First-principles data

Q: What does GGA-PBEsol give for C40 CrSi<sub>2</sub> (#180)?
A: The bulk modulus is 211 GPa.
Experiment gives it a bulk modulus of 172 GPa (single crystal).

Q: What does r2SCAN+U give for V<sub>2</sub>TiLi<sub>2</sub>O<sub>6</sub> (#12)?
A: The bulk modulus is 105 GPa.